Calculated properties

ZrWS4, atomically thin sheet, uniaxial strain of -0.5% in the sheet plane, transverse to the shortest primitive vector by PBE → WF 6.05 eV
AlGa3O6 (space group R3), uniaxial ε_[0001] = +1.5%, ε⊥ = 0 by PBEsol → static εr 14.3
WMoS4, sheet by SCAN → valence band maximum below the vacuum level 6.01 eV
W4S3Se5 (space group Cm), Cm chemical order, 55% hetero-pairs by PBE+D3(BJ) → formation energy from the elements -0.70 eV/atom
PdIrSi2 (space group P2_1/m) by PBEsol → theoretical energy gap 0.00 eV
PdBa4O6 (space group R-3c) by HSE06@PBE → theoretical energy gap 2.90 eV
MoZrS4 (space group P-6m2) by GFN1-xTB (tight binding) (remark: doubtful: it relaxed to a cell whose proportions differ from the given one's by over 8%) → mean atomic volume 19.5 Å3/atom
ZnHgCdSe3 (space group P3m1) by PET-MAD-S 1.6 (machine-learned potential) (remark: without LO-TO splitting) → highest phonon wavenumber at q = 0 (without LO–TO splitting) 214 cm-1
In4N3P (space group P-43m) by PBEsol → mean atomic volume 17.7 Å3/atom
Al2AsSb (space group P3m1) by r2SCAN+D4 → theoretical energy gap 0.79 eV
Zn2Cd2S3Se (space group P3m1), (0001)-plane biaxial strain: +3%, cell clamped out of plane by Stillinger-Weber (force field) → strain-induced change in total energy 22.34 meV atom⁻¹, mean in-plane normal stress in the tension-positive convention 5.001 GPa
quartz (silicon(IV) oxide) (space group P3_221) by PBE+D3 → formation energy from the elements -2.78 eV/atom [experiment: formation enthalpy = -910.94 kJ/mol (alpha, 298 K)]
MgB2ZrO6 (space group R-3) by PBE → theoretical energy gap 4.24 eV
SbNbO4 (space group Cmmm), at p = 4 GPa by LDA (remark: doubtful: the gap is so narrow that the bands may be crossed or inverted) → theoretical energy gap 0.11 eV [experiment: SbNbO4 (Pna21) at ambient pressure: band gap = 3.1 eV (powder)]
SnVS4 (space group C2/m), uniaxial ε_[001] = +2.4%, ε⊥ = 0 by LDA → net magnetization 0.00 Bohr magnetons per atom
In2AgLiSe4 (space group I-4) by PET-OMat-S (machine-learned potential) → formation energy from the elements -0.66 eV/atom
W2S3Se, atomically thin sheet, isotropic in-plane strain of +2% by HSE06 (remark: doubtful) → valence band maximum below the vacuum level 6.11 eV
Al4P3As (space group R-3m) by RPBE → mean atomic volume 17.2 Å3/atom
AlIn2ScN4 (space group P-42m) by PBEsol → electron effective mass m* 0.21 m_0
AgO4I (space group I-42m), (001)-plane biaxial strain: +2%, cell clamped out of plane by PBE+D3(BJ) → lowest zone-center optical phonon frequency (negative if imaginary) 69.48 cm-1
GeSi7 (space group P-4m2), -2% biaxial strain in the (001) plane by GW (G0W0 from PBE) → theoretical energy gap 0.80 eV
NbVCN (space group R3m), (0001)-plane biaxial strain: -2.4%, cell clamped out of plane by r2SCAN → electronic density of states near the Fermi level (within about 0.2 eV) 0.389 states/eV per atom, mean Fermi velocity ⟨vF⟩ 5.045 10⁵ m/s, strain-induced change in total energy 28.04 meV atom⁻¹, mean in-plane normal stress in the tension-positive convention -19.42 GPa
WS2 (tungsten(IV) sulfide) (space group P6_3/mmc), uniaxial ε_[11-20] = +3%, ε⊥ = 0 by r2SCAN → mean electronic dielectric constant ε∞ 11.32, direction-averaged n(0) 3.365 [experiment: unstrained WS2 (3R, R3m): electronic permittivity = 6.8 (along c, 77 K, derived from reflectance at 0.83 um, liquid-nitrogen temperature); unstrained WS2 (layered, uniaxial, P63/mmc): refractive index = 2.44 (at 1550 nm, along c, spectroscopic ellipsometry)]
W2Mo2S7Se (space group Pm), -2.4% biaxial strain in the (001) plane by PBE+D3(BJ) → orientationally averaged effective hole mass (harmonic average) 0.859 m_0, strain-induced change in total energy 19.31 meV atom⁻¹, mean in-plane normal stress in the tension-positive convention -7.420 GPa
SnCd2GeAs4 (space group Fmm2) by PET-OMat-S (machine-learned potential) → configurational energy (I-4 ordering taken as zero) 27.18 meV atom⁻¹
ScIn3C3 (space group P-6m2) by LDA → lowest zone-center optical phonon frequency (negative if imaginary) 50.44 cm-1
ZnCo (space group P-6m2), (0001) in-plane biaxial strain of +1.5% by PBEsol → mean atomic volume 11.9 Å3/atom
In2PO5 (space group P-1), (001) in-plane biaxial strain of -1.5% by PBEsol → a 5.177 angstrom, cell length b 6.278 angstrom, c lattice constant 6.862 angstrom, density 5.743 g/cm3, ⟨dNN⟩ 1.766 angstrom, distance from oxygen to the closest atom in its first coordination shell 1.533 angstrom [experiment: In2PO5 (P-1): a = 5.22, b = 6.322, c = 6.789 Å (crystal structure determination, on the paper's own axes)]
BiSn (space group I-4m2), (100)-plane biaxial strain: +3.6%, cell clamped out of plane by PET-OMat-S (machine-learned potential) → lowest zone-center optical phonon frequency (negative if imaginary) 34.78 cm-1
AlGaB2N4 (space group Pmm2) by rev-vdW-DF2 → a 2.933 angstrom, cell length b 5.495 angstrom, c lattice constant 5.073 angstrom, density 3.540 g/cm3, ⟨dNN⟩ 1.685 angstrom
AlMn2As3 (space group P-6m2), at p = 9 GPa by PBEsol → electronic density of states near the Fermi level (within about 0.2 eV) 0.669 states/eV per atom
AlSmGe (space group I4_1md) by PET-OMat-S (machine-learned potential) → mean atomic volume 21.9 Å3/atom